Simulation summary

Formula	Space group	System	Functional	Remark	Calculated VBM–CBM gap [eV]	lab value
Ti3N2O	C2/m	-	PBEsol+DMFT	-	0.00	-
Al₃Cr	I4/mmm	uniaxial strain ε = +1% along [001]	DFT (PBEsol)	not the ground state	0.00	-
CClF₃ (Freon 13)	Cmc2₁	at 1 GPa	HSE12	-	9.27	-
Rb2AgBiBr6	Fm-3m	-2% uniaxial strain along [111]	DFT (PBEsol)	-	1.01	-
montroydite (mercury monoxide)	-	-	PBE0	-	2.83	band gap = 1.9 eV (powder)
SrPbCu4O6	C2/m	-1.5% uniaxial strain along [100]	HSE06 hybrid DFT	-	0.00	-
Hf₂Se₃	R-3	-	SCAN	-	0.00	-
Bi₉Cd₄Sr₉	Pbam	-	optB88-vdW	-	0.00	-